W2TeS3 [R3m], temperature: 300
functional: r2SCAN+rVV10
maximum directional lattice thermal conductivity at room temperature from the Boltzmann transport equation with r2SCAN: 41.41 W/mK
directionally averaged lattice thermal conductivity κl at room temperature for a monoisotopic composition (Peierls–Boltzmann equation, r2SCAN): 29.96 W/mK
4ph scattering rate Γ_4ph normalised by the total rate for heat-carrying modes at room temperature (BTE with r2SCAN force constants): 1.8 %
phonon mean-free-path at a normalised accumulated thermal conductivity of 0.5 at room temperature (Peierls–Boltzmann equation, r²SCAN): 167.0 nm
κph,a (300 K, r2SCAN BTE): 41.41 W/mK
κ_lat,b (300 K, BTE, r2SCAN): 41.41 W/mK

TmHO [F-43m], temperature: 300
functional: r2SCAN
maximum directional lattice thermal conductivity at room temperature from the Boltzmann transport equation with r2SCAN: 37.02 W/mK
directionally averaged lattice thermal conductivity κl at room temperature for a monoisotopic composition (Peierls–Boltzmann equation, r2SCAN): 37.04 W/mK
4ph scattering rate Γ_4ph normalised by the total rate for heat-carrying modes at room temperature (BTE with r2SCAN force constants): 7.5 %
phonon mean-free-path at a normalised accumulated thermal conductivity of 0.5 at room temperature (Peierls–Boltzmann equation, r²SCAN): 99.2 nm
κph,a (300 K, r2SCAN BTE): 37.02 W/mK
κ_lat,b (300 K, BTE, r2SCAN): 37.02 W/mK

ordered In0.2Ga0.8N [I-4m2], temperature: 300
functional: r2SCAN
maximum directional lattice thermal conductivity at room temperature from the Boltzmann transport equation with r2SCAN: 107.71 W/mK
directionally averaged lattice thermal conductivity κl at room temperature for a monoisotopic composition (Peierls–Boltzmann equation, r2SCAN): 105.12 W/mK
4ph scattering rate Γ_4ph normalised by the total rate for heat-carrying modes at room temperature (BTE with r2SCAN force constants): 5.0 %
phonon mean-free-path at a normalised accumulated thermal conductivity of 0.5 at room temperature (Peierls–Boltzmann equation, r²SCAN): 156.3 nm
κph,a (300 K, r2SCAN BTE): 107.71 W/mK
κ_lat,b (300 K, BTE, r2SCAN): 107.71 W/mK
lab value: In0.2Ga0.8N (alloy, P63mc): thermal conductivity 4.7 W/(m K) (film, doped, 125 nm, along c, 295 K, time-domain thermoreflectance)

CaAl2C2 [P-3m1], temperature: 300
functional: r2SCAN
maximum directional lattice thermal conductivity at room temperature from the Boltzmann transport equation with r2SCAN: 33.94 W/mK
directionally averaged lattice thermal conductivity κl at room temperature for a monoisotopic composition (Peierls–Boltzmann equation, r2SCAN): 29.89 W/mK
4ph scattering rate Γ_4ph normalised by the total rate for heat-carrying modes at room temperature (BTE with r2SCAN force constants): 3.3 %
phonon mean-free-path at a normalised accumulated thermal conductivity of 0.5 at room temperature (Peierls–Boltzmann equation, r²SCAN): 67.2 nm
κph,a (300 K, r2SCAN BTE): 33.94 W/mK
κ_lat,b (300 K, BTE, r2SCAN): 33.94 W/mK

stibnite (Sb2S3)
functional: r2SCAN+rVV10
maximum directional lattice thermal conductivity at room temperature from the Boltzmann transport equation with r2SCAN: 2.64 W/mK

Gd3LuGe4O14 [R-3m], temperature: 300
functional: r2SCAN
remark: without scattering by spins
maximum directional lattice thermal conductivity at room temperature from the Boltzmann transport equation with r2SCAN: 3.92 W/mK
directionally averaged lattice thermal conductivity κl at room temperature for a monoisotopic composition (Peierls–Boltzmann equation, r2SCAN): 3.66 W/mK
κph,a (300 K, r2SCAN BTE): 3.48 W/mK
κ_lat,b (300 K, BTE, r2SCAN): 3.48 W/mK
κL along c at room temperature (r2SCAN-BTE): 3.92 W/mK

ordered Mg0.5Cd0.5Sb2 [F222], temperature: 300
functional: r2SCAN+rVV10
maximum directional lattice thermal conductivity at room temperature from the Boltzmann transport equation with r2SCAN: 2.91 W/mK
directionally averaged lattice thermal conductivity κl at room temperature for a monoisotopic composition (Peierls–Boltzmann equation, r2SCAN): 2.39 W/mK
4ph scattering rate Γ_4ph normalised by the total rate for heat-carrying modes at room temperature (BTE with r2SCAN force constants): 14.0 %
phonon mean-free-path at a normalised accumulated thermal conductivity of 0.5 at room temperature (Peierls–Boltzmann equation, r²SCAN): 48.4 nm
κph,a (300 K, r2SCAN BTE): 1.68 W/mK
κ_lat,b (300 K, BTE, r2SCAN): 2.51 W/mK

GaAlTe2 [R3m], temperature: 300
functional: r2SCAN+rVV10
maximum directional lattice thermal conductivity at room temperature from the Boltzmann transport equation with r2SCAN: 18.87 W/mK
directionally averaged lattice thermal conductivity κl at room temperature for a monoisotopic composition (Peierls–Boltzmann equation, r2SCAN): 13.87 W/mK
4ph scattering rate Γ_4ph normalised by the total rate for heat-carrying modes at room temperature (BTE with r2SCAN force constants): 10.9 %
phonon mean-free-path at a normalised accumulated thermal conductivity of 0.5 at room temperature (Peierls–Boltzmann equation, r²SCAN): 103.9 nm
κph,a (300 K, r2SCAN BTE): 18.87 W/mK
κ_lat,b (300 K, BTE, r2SCAN): 18.87 W/mK

In2TeO6 [P321]
functional: r2SCAN
maximum directional lattice thermal conductivity at room temperature from the Boltzmann transport equation with r2SCAN: 8.56 W/mK

BeO [F-43m], temperature: 300, grain: 2
functional: r2SCAN+rVV10
maximum directional lattice thermal conductivity at room temperature from the Boltzmann transport equation with r2SCAN: 470.51 W/mK
directionally averaged lattice thermal conductivity κl at room temperature for a monoisotopic composition (Peierls–Boltzmann equation, r2SCAN): 480.67 W/mK
4ph scattering rate Γ_4ph normalised by the total rate for heat-carrying modes at room temperature (BTE with r2SCAN force constants): 5.0 %
phonon mean-free-path at a normalised accumulated thermal conductivity of 0.5 at room temperature (Peierls–Boltzmann equation, r²SCAN): 116.4 nm
κph,a (300 K, r2SCAN BTE): 470.51 W/mK
κ_lat,b (300 K, BTE, r2SCAN): 470.51 W/mK
lab value: BeO (bromellite, P63mc): thermal conductivity 370 W/(m K) (in the basal plane)

ScSbO4 [I41md]
functional: r2SCAN
maximum directional lattice thermal conductivity at room temperature from the Boltzmann transport equation with r2SCAN: 22.05 W/mK
ratio of lattice thermal conductivity to coefficient of linear thermal expansion at room temperature (r2SCAN): 5.22 MW/m

CuZn2GaS4 [I-42m], temperature: 300
functional: r2SCAN
maximum directional lattice thermal conductivity at room temperature from the Boltzmann transport equation with r2SCAN: 16.61 W/mK
directionally averaged lattice thermal conductivity κl at room temperature for a monoisotopic composition (Peierls–Boltzmann equation, r2SCAN): 16.30 W/mK
4ph scattering rate Γ_4ph normalised by the total rate for heat-carrying modes at room temperature (BTE with r2SCAN force constants): 14.7 %
phonon mean-free-path at a normalised accumulated thermal conductivity of 0.5 at room temperature (Peierls–Boltzmann equation, r²SCAN): 306.0 nm
κph,a (300 K, r2SCAN BTE): 15.79 W/mK
κ_lat,b (300 K, BTE, r2SCAN): 15.79 W/mK